According to PBE+D3(BJ), InB7N8 (P-6m2) has a cell volume per atom of 10.8 Å³ per atom.
At the SevenNet-0 (machine-learned potential) level, MnCoNi4Al4 (P4mm) (biaxial ε_∥ = +1%, (001) plane) shows a cell volume per atom of 12.0 Å³ per atom.
At the MACE-MPA-0 (machine-learned potential) level, NbTaV2O8 (Pm) shows a cell volume per atom of 11.7 Å³ per atom.
According to PBEsol, Ni8Ge3Si (Imm2) has a cell volume per atom of 11.2 Å³ per atom.
At the EAM (force field) level, Fe4CoPtNi2 (P4/mmm) (remark: doubtful: it relaxed to a cell whose proportions differ from the given one's by over 8%) shows a cell volume per atom of 11.5 Å³ per atom.
According to revPBE, hcp Cd has a cell volume per atom of 23.9 Å³ per atom. Experimentally, it has a volume of 21.59 Å³/atom (diffraction).
According to PBEsol, Hg2PbP2 (Cmcm) has a cell volume per atom of 23.2 Å³ per atom.
At the PET-OMAD-S (machine-learned potential) level, lime (CaO) (at a pressure of 4 GPa) shows a cell volume per atom of 13.1 Å³ per atom. Measurements on CaO (Fm-3m) at ambient pressure find a volume of 13.92 Å³/atom (300 K, diffraction).
At the PBE level, Al2PAs (R3m) (biaxial ε_∥ = -0.75%, (0001) plane) shows a cell volume per atom of 21.9 Å³ per atom.
At the PBEsol level, Cd2SSe (R3m) shows a cell volume per atom of 26.3 Å³ per atom.
At the PBEsol level, Pb2HfTiO6 (P4mm) shows a cell volume per atom of 13.2 Å³ per atom.
At the GFN1-xTB (tight binding) level, GaAlP2 (R3m) (-2.25% biaxial strain in the (11-20) plane) shows a cell volume per atom of 21.3 Å³ per atom.
At the EAM (force field) level, CoAgCu2 (P4/mmm) (at a pressure of 7.5 GPa) shows a cell volume per atom of 12.6 Å³ per atom.
At the PET-OMat-S (machine-learned potential) level, HfTaNbN3 (P21/m) shows a cell volume per atom of 11.2 Å³ per atom.
At the PBEsol level, Ga5N2As3 (Imm2) shows a cell volume per atom of 17.4 Å³ per atom.
According to PBEsol, 4H-CdTe (P63mc) has a cell volume per atom of 34.2 Å³ per atom. When CdTe (F-43m) is measured, the volume is 34.01 Å³/atom (diffraction).
At the PBE level, Zr6TiGeO16 (C2) shows a cell volume per atom of 11.3 Å³ per atom.
According to PBEsol, ThGa2C (R-3m) has a cell volume per atom of 18.6 Å³ per atom.
According to SevenNet-l3i5+D3(BJ) (machine-learned potential), Y6TaNbO14 (C2/m) (-0.75% biaxial strain in the (010) plane) has a cell volume per atom of 13.2 Å³ per atom.
According to r2SCAN, Ti4GeSi7 (C2) has a cell volume per atom of 14.2 Å³ per atom.
According to rSCAN, InAlPAs (Pmm2) has a cell volume per atom of 24.1 Å³ per atom.
At the rev-vdW-DF2 level, PbSiAs2 (R3m) (at 6 GPa) shows a cell volume per atom of 22.9 Å³ per atom.
According to LDA, Zr2Fe3Ge (P63/mmc) (biaxial ε_∥ = -2.4%, (0001) plane) has a cell volume per atom of 13.4 Å³ per atom.
At the optB86b-vdW level, LiRhAl2 (Fm-3m) shows a cell volume per atom of 13.6 Å³ per atom. When LiRhAl2 (Fm-3m) is measured, the volume is 13.35 Å³/atom (diffraction).